First-principles data

Crystal; Symmetry; System; Method; Energy gap E_g from HSE06 with a mixing parameter of 35% [eV]; expt.
Sr3BiN; Pm-3m; share: 35; HSE06 with 35% exact exchange; 1.23; band gap = 0.89 eV (powder, diffuse reflectance)